Computed values

PET-OMAD-S+D3(BJ) (machine-learned potential) run on ordered Hf₀.₅Zr₀.₅O₂ [Pmmn], at 1.5 GPa finished: cell volume per atom = 10.7 A^3/atom
PBEsol run on ordered Zr₀.₇₅Ti₀.₂₅N [Pm3̄m] finished: density = 6.941 g/cm³, average nearest-neighbour interatomic distance = 2.243 Å, unit-cell edge length a = 4.487 Å, ⟨d_NN⟩ (Ti site, 6-fold coordination) = 2.243 Å
PBE+U run on Fe₆NiO₈ [P1̄] finished: largest local magnetic moment (spin contribution) = 4.250 μB
PBE run on MgZn₂O₃ [P3̄m1], at 3 GPa finished: static relative permittivity = 19.5
rev-vdW-DF2 run on ordered Cd₁.₅Zn₁.₅Ga [Amm2] (remark: doubtful: it includes the strain energy of another functional's geometry) finished: heat of formation = 0.10 eV per atom
PBEsol run on Fe2CoPd [P4/mmm], -0.5% biaxial strain in the (001) plane finished: net magnetic moment μ = 1.90 μ_B/atom
PBEsol run on rock-salt NbC [Fm-3m] finished: cell volume per atom = 11.0 A^3/atom; vs expt.: volume = 11.16 Å³/atom (diffraction)
PBEsol+D3(BJ) run on sodium peroxide [Pm3̄m] finished: mean density of states in a window of roughly ±0.4 eV centred on E_F = 1.099 states/eV per atom
PBE run on Sr2AgInO4 [P4/mmm] finished: average electron effective mass = 0.30 mₑ
PBEsol run on TiSiN₂O [Cc], +1% uniaxial strain along [001] finished: unit-cell edge length a = 9.525 Å, b-axis length = 5.785 Å, c-axis length = 5.137 Å, density = 2.816 g/cm³, average nearest-neighbour interatomic distance = 1.710 Å, shortest Ti nearest-neighbour distance = 1.808 Å
PBE+D3(BJ) run on TiSSe [P3̄m1], on the lattice of SnSSe finished: average nearest-neighbour interatomic distance = 2.560 Å, ⟨d_NN⟩ (Ti site, 6-fold coordination) = 2.560 Å
PBE run on MgSnP₂ [P3m1] finished: bulk elastic modulus = 52 GPa